Simulation summary

| Crystal | Symmetry | System | experiment | Method | Remark | Result |
|---|---|---|---|---|---|---|
| AgCu2Al | #187 | - | - | EAM (force field) | - | bulk modulus 105 GPa |
| InGa2Al2P5 | Imm2 | - | - | hybrid DFT (HSE06) | - | calculated band gap 2.19 eV |
| FeCo2NiB4 | #38 | uniaxially strained by -1.2% along [001] | - | DFT (PBEsol) | - | lattice constant a 6.051 Å; lattice constant b 2.841 Å; lattice constant c 7.102 Å; density 7.498 g/cm³; mean distance to the nearest neighbour 1.933 Å; shortest distance from Fe to its first shell of neighbours 2.032 Å |
| full-Heusler Co2FeAl | - | - | - | revPBE | - | volume 11.9 Å³ per atom |
| L10 PdZn | - | - | volume = 14.06 Å³/atom (diffraction) | PW91 | - | volume 14.3 Å³ per atom |
| CdZn3S3Se | #156 | ε_biax = +1.5% in the (0001) plane | - | vdW-DF | - | energy relative to the unstrained cell 3.425 meV/atom; mean in-plane stress, positive in tension 1.408 GPa |
| Mg2CdIn2SiO8 | #8 | ε_biax = +1.6% in the (001) plane | - | DFT (PBE) | - | volume 12.5 Å³ per atom |
| MgZnSc4Se8 | #216 | - | - | DFT (PBEsol) | - | volume 23.8 Å³ per atom |
| Al5Sb4As | #160 | - | - | SevenNet-l3i5 (machine-learned potential) | - | shear modulus (Hill average) 17.92 GPa; Young's modulus (Hill average) 48.08 GPa; elastic constant C11 73.88 GPa; elastic constant C12 36.78 GPa; elastic constant C13 37.23 GPa; elastic constant C33 86.41 GPa |
| TaTiO4 | #113 | keeping the TaNbO4 lattice | - | DFT (PBEsol) | - | calculated band gap 0.00 eV |
| GeSi2O6 | #21 | uniaxially strained by +2% along [001] | - | DFT (PBEsol) | - | longest distance from O to its first shell of neighbours 1.733 Å; mean transverse strain -0.860 % |
| Cu3Au-type TaIr3 | - | ε_biax = +1.5% in the (001) plane | unstrained TaIr3 (Pm-3m): volume = 14.67 Å³/atom (diffraction) | SCAN | - | volume 14.5 Å³ per atom |
| Co2Cu3Al2 | #160 | - | - | EAM (force field) | without LO-TO splitting | highest zone-center phonon frequency 289 cm⁻¹ |
| Pb3Be3S2Se4 | #99 | - | - | PET-OMat-S (machine-learned potential) | - | lowest optical phonon at the zone centre (negative if imaginary) -383.8 cm⁻¹ |
| InB2AlN4 | P3m1 | - | - | MACE-MPA-0 (machine-learned potential) | - | lowest optical phonon at the zone centre (negative if imaginary) 73.31 cm⁻¹ |
| RuCoSi4 | #166 | external pressure of 8 GPa | - | DFT (PBEsol) | - | density of states within about 0.4 eV of the Fermi level 0.374 states/eV per atom |
| ZrMo5N6 | #12 | - | - | PET-OMAD-S (machine-learned potential) | - | formation energy -0.76 eV per atom |
| NiTa2O6 | P42/mnm | spins alternating (001) planes | - | LDA (VWN) | doubtful: it includes the strain energy of another functional's geometry | energy relative to the ferromagnetic start -4.54 meV per Ni atom |
| WMoSe3Te | #156 | uniaxially strained by -0.75% along [11-20] | - | rev-vdW-DF2 | - | hole mass (harmonic mean over directions) 1.211 m_e; energy relative to the unstrained cell 0.685 meV/atom; uniaxial stress, positive in tension -1.265 GPa |
| LiNbO3-type manganese(II) titanate | - | external pressure of 8 GPa | MnTiO3 (II, R3c) at ambient pressure: a = 5.205, c = 13.699 Å (298 K); MnTiO3 (LiNbO3 structure (MnTiO3-II), R3c) at ambient pressure: density = 4.68 g/cm³ | DFT (r2SCAN) | - | lattice constant a 5.121 Å; lattice constant c 13.55 Å; density 4.885 g/cm³; mean distance to the nearest neighbour 1.904 Å; shortest distance from Mn to its first shell of neighbours 2.057 Å; longest distance from Mn to its first shell of neighbours 2.225 Å |
| MgB2H8 | #102 | ε_biax = +0.5% in the (100) plane | - | DFT (PBEsol) | - | mean electron effective mass 0.62 electron masses |
| InAl2N3 | P3m1 | - | - | DFT (r2SCAN) | - | calculated smallest direct gap 1.701 eV |
| GaTaC2 | #186 | - | - | DFT (PBEsol) | - | formation energy 0.31 eV per atom |
| Hg2H | #164 | - | - | DFT (r2SCAN) | - | volume 18.4 Å³ per atom |
| Li3Os3PdO8 | #166 | - | - | DFT (r2SCAN) | - | net magnetic moment 0.20 μB per atom |
| Cd4SeTe3 | #123 | - | - | DFT (r2SCAN) | - | density of states within about 0.2 eV of the Fermi level 0.329 states/eV per atom |
| zinc-blende SnC | F-43m | - | - | MS2 | - | hole mass (harmonic mean over directions) 0.154 m_e |
| SnSSe | P3m1 | - | - | PBE+D3(BJ) | - | lattice constant a 3.751 Å; lattice constant c 11.85 Å; density 5.283 g/cm³; mean distance to the nearest neighbour 2.656 Å |
| Co2PdNi2 | R-3m | - | - | DFT (r2SCAN) | - | density of states within about 0.2 eV of the Fermi level 1.094 states/eV per atom; spin polarisation near the Fermi level -74.42 %; largest spin moment on one atom 2.011 μB |
| AsSbSTe2 | - | atomically thin sheet, biaxially strained in plane by +3% | - | PBE+D3(BJ) | doubtful | ionization potential 6.10 eV |
| HfRu2IrO8 | #12 | - | - | DFT (PBE) | - | lattice constant a 9.274 Å; lattice constant b 6.283 Å; lattice constant c 4.658 Å; density 8.576 g/cm³; mean distance to the nearest neighbour 1.987 Å; β of the conventional cell 90.48 ° |
| InFe3O6 | R3 | - | - | PBE+U | doubtful | hole mass (harmonic mean over directions) 1.515 m_e |